Q: What does MACE-MPA-0 (machine-learned potential) give for TiSnO4 (P21/c)?
A: The enthalpy of formation is -2.35 eV per atom.

Q: What does DFT (r2SCAN) give for rhodium-site indium in rutile-type RhO2 (substitution level 1/8) (remark: doubtful)?
A: The substitution energy is -0.56 eV.

Q: What does DFT (LDA) give for the (0001) surface of C40 NbSi2 (P6222) (4.4 Å film)?
A: The work function is 4.55 eV.
In the lab, NbSi2 (P6222) shows a work function of 4.18 eV (298 K).

Task: estimate the PBE+D3(BJ) result for a 2D sheet of Hf2Se3S3 (Pm) (layer number N = 1).
Answer: calculated bandgap energy 0.22 eV

Task: estimate the EAM (force field) result for CoPdNi (P3m1).
Answer: polycrystalline shear modulus in the Voigt-Reuss-Hill approximation 55.81 GPa, Hill Young's modulus EH 150.0 GPa, second-order elastic constant C11 254.6 GPa, second-order elastic constant C12 122.7 GPa, second-order elastic constant C13 104.6 GPa and second-order elastic constant C33 268.8 GPa

Task: estimate the DFT-PBEsol result for RuIr6 (C2/m).
Answer: unit-cell parameter a 8.547 angstrom, lattice parameter b 3.823 angstrom, c 6.045 angstrom, ρ_calc 21.30 g/cc, average distance from each atom to its closest neighbor 2.686 angstrom and conventional-cell β 98.12 degrees

Q: What does MACE-MPA-0 (machine-learned potential) give for copper-site nickel in stannite-type Cu2ZnSnSe4 (substitution level 1/8)?
A: The substitution energy is 0.47 eV.

Task: estimate the DFT-PBEsol result for Ga substituting for Si in SiGe (Cmc21) (under +2.4% of biaxial strain in the (10-10) plane, 25% Ga).
Answer: unit-cell parameter a 4.007 angstrom, lattice parameter b 6.731 angstrom, c 6.618 angstrom, average bond length at the dopant site (4 nearest neighbors) 2.473 angstrom and ΔV_atom/V_atom 0.347 %

Task: estimate the DFT-PBEsol result for TiSiN2O (Cc).
Answer: B0 108 GPa

Q: What does DFT (LDA) give for a sheet of r-BN (R3m) (3 layers)?
A: The cleavage energy is 0.16 J/m^2.

Task: estimate the DFT-PBE result for neutral interstitial copper in LiMnF3 (P6322) (30-atom simulation cell) (remark: not the ground state).
Answer: total magnetic moment per cell 29.07 Bohr magnetons

Q: What does DFT-PBE give for the (110) surface of B2 FeCo (Pm-3m) (8.0 Å film)?
A: The N(E) within ~0.2 eV of EF is 0.638 states/eV per atom, the degree of spin polarisation around EF is -60.85 % and the max. atomic spin moment ms is 2.916 Bohr magnetons.

Task: estimate the DFT (r2SCAN) result for Sr8GaHg7 (I4/mmm) (close pair).
Answer: shortest Ga···Ga pair distance d_min 4.006 angstrom

Q: What does DFT-PBEsol give for the (10-11) surface of Ag (R-3m) (4.9-Å-thick slab)?
A: The N(E) within ~0.2 eV of EF is 0.305 states/eV per atom.

Q: What does HSE06@PBE give for a 2D sheet of δ-GaSe (4 layers thick)?
A: The ionization potential is 5.60 eV.
Experimentally, GaSe (P-6m2) has an ionisation energy of 5.4 eV (ultraviolet photoemission in ultrahigh vacuum).

Task: estimate the MACE-MPA-0 (machine-learned potential) result for PbSn4Se5 (I4/mmm).
Answer: B0 47 GPa

Q: What does vdW-DF-C09 give for tin-site gallium (site 3 of 3) in Fe2SnGe (P-6m2) (Ga doping level: 16.7%)?
A: The N(E) within ~0.4 eV of EF is 0.783 states/eV per atom, the degree of spin polarisation around EF is -44.34 %, the total magnetic moment per cell is 18.07 Bohr magnetons and the max. atomic spin moment ms is 1.562 Bohr magnetons.

Task: estimate the PBE+D3(BJ) result for HfSnS2Se2 (Pm).
Answer: volume per atom 23.9 Å^3/atom

Q: What does DFT-PBE give for the (010) surface of HfTiSi4 (Amm2) (7.2-Å-thick slab)?
A: The work function is 4.53 eV.

Q: What does RPBE give for antifluorite Mg2Sn (remark: doubtful)?
A: The N(E) within ~0.2 eV of EF is 0.075 states/eV per atom.

Task: estimate the DFT (LDA) result for silicon-site germanium (10-fold site) in Ti3NiSi4 (Pm) (Ge doping level: 6.25%).
Answer: N(E) within ~0.4 eV of EF 0.508 states/eV per atom

Task: estimate the PBE0@PBE result for the (110) surface of rock-salt BaS (8.9-Å-thick slab).
Answer: calculated min. direct gap 3.934 eV
Experimentally, bulk BaS (NaCl type, Fm-3m) has a smallest direct gap of 3.94 eV (single crystal, 2 K, direct gap at X point).

Task: estimate the DFT (LDA) result for the (11-20) surface of La2NiSi3 (P-6m2) (8.1-Å-thick slab).
Answer: N(E) within ~0.2 eV of EF 0.787 states/eV per atom

Task: estimate the SCAN result for Sc2GaN3 (P-1).
Answer: calculated maximum gap around the Fermi energy 1.214 eV and calculated HOMO-LUMO energy gap ΔEHL 1.214 eV